DFT results

## TlHg2SbTe4 (space group P-3m1)
r²SCAN+rVV10 results
K_0: 38 GPa

## Rb3Mg2HgBi3 (space group Cmme, no. 67)
r²SCAN+rVV10 results
G: 11 GPa
Young's modulus: 29 GPa

## monoclinic thulium(III) oxide, gap: HSE06, wavelength: 589, thickness: 500
PBE with independent particles and HSE06's gap, at long wavelengths results
zero-frequency IPA refractive index n(0): 1.97
zero-frequency birefringence at the independent-particle level: 0.037
measured: refractive index = 2.015 (B, at 589 nm)

## Ta5C3S4 (space group P3m1, no. 156)
GGA-PBE results
formation energy from the elements: -0.84 eV per atom

## LiCrGeO4 (space group Pnma, no. 62)
r²SCAN+U results
largest local moment: 2.45 μB
magnetisation μ_0M: 0.00 T
energy advantage of parallel spin alignment over the best alternative arrangement: -1 meV per magnetic atom

## Tl2UTcO6 (space group Fm-3m, no. 225)
r²SCAN results
largest local moment: 1.56 μB
magnetisation μ_0M: 0.00 T
energy advantage of parallel spin alignment over the best alternative arrangement: -52.1 meV per magnetic atom

## Pd2CdAs (space group Cmcm, no. 63)
r²SCAN results
K_0: 119 GPa

## Li2Ta2Ir3Al (space group R3m)
GGA-PBE results
volume: 14.8 A^3/atom

## EuIF (space group P4/nmm, no. 129)
HSE results
E_g^HSE06: 3.48 eV

## orthorhombic La2CoO4
r²SCAN+U results
formation energy from the elements: -3.03 eV per atom

## perovskite potassium cobalt trifluoride (space group Pm-3m, no. 221)
r²SCAN results
density: 3.87 g/cc
decomposition energy (negative if stable): -47 meV per atom
atomisation energy per atom: 4.26 eV per atom
measured: density = 3.821 g/cm³ (cubic perovskite, 298 K, X-ray density)

## Cs4SeS3 (space group Pmm2, no. 25)
HSE results
calculated minimum vertical gap between the valence and conduction bands: 2.74 eV

## LiAgF4 (space group C2/m, no. 12)
r²SCAN results
volume: 12.2 A^3/atom

## LaPt2AlGe (space group P4/nmm, no. 129)
r²SCAN results
formation energy from the elements: -1.11 eV per atom

## LiYSe2 (space group R-3m, no. 166)
r²SCANh results
calculated band gap E_g: 2.53 eV

## Li3B13N14 (space group P21, no. 4)
r²SCANh results
calculated band gap E_g: 2.66 eV

## ScOs2 (space group Fd-3m, no. 227), compare: structure
RPBE results
V_0 (RPBE): 17.07 A^3/atom
E_form (GGA-RPBE): -0.305 eV per atom

## TlPbP2Se6 (space group Pc, no. 7)
r²SCAN results
magnetization M: 0.00 μ_B/atom

## LiMoF4 (space group P-1, no. 2)
GGA-PBE results
calculated minimum vertical gap between the valence and conduction bands: 0.15 eV

## K2CuNbSe4 (space group Fddd, no. 70)
r²SCAN+rVV10 results
density: 4.03 g/cc
decomposition energy (negative if stable): 8 meV per atom
atomisation energy per atom: 4.02 eV per atom

## CuS (copper monosulfide) (space group F-43m, no. 216)
GGA-PBE results
volume: 17.7 A^3/atom
measured: CuS (P63/mmc): volume = 17.01 Å³/atom (diffraction)

## LiInS2 (lithium indium sulfide) (space group P-4m2, no. 115)
r²SCAN results
volume: 22.7 A^3/atom
measured: LiInS2 (Pna21): volume = 22.43 Å³/atom (diffraction)

## CsPd5As3 (space group Cmcm, no. 63)
r²SCAN results
magnetization M: 0.00 μ_B/atom

## U4Se3S5 (space group Pm)
r²SCAN results
magnetization M: 0.33 μ_B/atom